Simulation summary

PBEsol gives Al5PAs4 in R-3m (+2.4% uniaxial strain along [0001]) a density of states N(E) averaged over approximately EF ± 0.2 eV of 0.349 states/eV per atom, an E_strained − E_unstrained of 2.447 meV atom⁻¹ and a uniaxial stress (+ tensile, − compressive) of 1.989 GPa.

vdW-DF-cx gives Cu6IrNi in P4/mmm a mean atomic volume of 11.7 Å³ per atom.

rev-vdW-DF2 gives TaPtBr6 in C2/m a computed electronic band gap of 0.00 eV.

HSE06 predicts that NiCo4RhCu2 in P4/mmm (remark: doubtful: it includes the strain energy of another functional's geometry) has a heat of formation of -0.03 eV/atom.

r²SCAN gives IrCsF6 in R-3m (+0.75% uniaxial strain along [0001]) a DOS spin polarization near EF of -100 %, a highest spin magnetic moment among all atomic sites of 1.296 μB, an E_strained − E_unstrained of -0.093 meV atom⁻¹ and a uniaxial stress (+ tensile, − compressive) of 0.238 GPa.

vdW-DF predicts that Sc2AgCuS3Te in Cm has a hole effective mass mh* harmonically averaged over directions of 0.838 mₑ.

PBEsol predicts that MgTe in P42/mnm (-1% uniaxial strain along [100]) has a mean atomic volume of 34.8 Å³ per atom. As measured, unstrained MgTe (P63mc) has a volume of 33.00 Å³/atom (diffraction).

r²SCAN gives Al3IrCu2 in P4/mmm a mass density of 8.461 g/cc, an average nearest-neighbor distance of 2.567 Å, a lattice parameter a of 3.002 Å, a unit-cell parameter c of 8.718 Å and an average distance from the Ir site to its 14 nearest neighbors of 2.757 Å.

HSE06 predicts that TaSn2PtSe8 in P3m1 has a density of states N(E) averaged over approximately EF ± 0.4 eV of 0.155 states/eV per atom.

r²SCAN+rVV10 gives PSiF7 in P-1 a bulk modulus K of 11 GPa.

r²SCANh gives Zn2Si2PSb2As in C2 (+3% biaxial strain in the (001) plane) a computed electronic band gap of 0.93 eV.

r²SCAN+rVV10 predicts that WMo2Se4Te2 in P3m1 has a heat of formation of -0.52 eV/atom.

PBEsol predicts that UCu2Sn2 in P4/nmm has a lattice parameter a of 4.340 Å, a unit-cell parameter c of 10.39 Å, a mass density of 10.22 g/cc and an average nearest-neighbor distance of 2.659 Å.

r²SCAN+D3(BJ) predicts that SnCdK2Br6 in R3 has an average electron effective mass of 0.40 mₑ.

PBEsol predicts that Ga4CdSb4Se in R3m (+0.8% biaxial strain in the (0001) plane) has an E_strained − E_unstrained of 1.077 meV atom⁻¹ and an average in-plane stress (tensile positive) of 0.860 GPa.

PBEsol predicts that FeCN2 in Cmcm has a density of states N(E) averaged over approximately EF ± 0.4 eV of 0.618 states/eV per atom and a highest spin magnetic moment among all atomic sites of 3.152 μB.